{"formula": "C6H16ClN", "sg": "P31c", "xc": "LDA", "computed minimum direct band gap [eV]": 5.684}
{"formula": "intermetallic TaWIr₃Co₃", "sg": "Amm2, orthorhombic", "case": "at a pressure of 10 GPa", "xc": "HSE06", "computed energy gap [eV]": 0.0}
{"formula": "intermetallic YFe₂Al₂", "sg": "I4/mmm, tetragonal", "case": "ferromagnetically ordered", "xc": "PBEsol", "ΔEf [eV/atom]": -0.2}
{"formula": "potassium scandium thallium bromide (K₂ScTlBr₆)", "sg": "R3, rhombohedral", "xc": "PET-MAD-S 1.6+D3(BJ) (machine-learned potential)", "ΔEf [eV/atom]": -2.0}
{"formula": "KSbCl4", "sg": "C2/m", "xc": "rev-vdW-DF2", "remark": "without LO-TO splitting", "highest optical phonon frequency at Γ [cm-1]": 241}
{"formula": "Se", "sg": "Cmcm, orthorhombic", "xc": "r2SCAN+D3(BJ)", "median photon energy of the optical transitions [eV]": 2.746}
{"formula": "SiO₂", "sg": "P6₃22, hexagonal", "xc": "PBEsol0", "volume per atom [Å³/atom]": 16, "experiment": "SiO2 (P3121): volume = 12.58 Å³/atom (diffraction)"}
{"formula": "KScTe2", "sg": "R-3m", "xc": "r²SCAN", "lowest zone-centre optic mode frequency (negative when imaginary) [cm-1]": 92.56}
{"formula": "MgLiCuSnSTe₃", "sg": "P1, triclinic", "xc": "AM05", "remark": "doubtful", "conduction-band effective mass [mₑ]": 0.15}
{"formula": "ZrPtSSe₃", "sg": "Pm, monoclinic", "xc": "LAK", "computed energy gap [eV]": 0.7}
{"formula": "ordered Zn₀.₅Mg₀.₅Se", "sg": "Cm, monoclinic", "case": "ordered Pm structure", "xc": "PBEsol", "energy relative to the Pmc21 ordering [meV atom⁻¹]": 6.325}
{"formula": "Co2Cu7Sn3", "sg": "Imm2", "xc": "MACE-MPA-0 (machine-learned potential)", "lowest zone-centre optic mode frequency (negative when imaginary) [cm-1]": 75.45}